Computed values

MgGeO3 [R-3] (using the MgTiO3 cell parameters) was studied in r2SCANh, where its theoretical band gap equals 4.79 eV. In experiments on unstrained MgGeO3 (Pbca), the optical gap is 5.68 eV (polycrystal, 295 K, diffuse reflectance).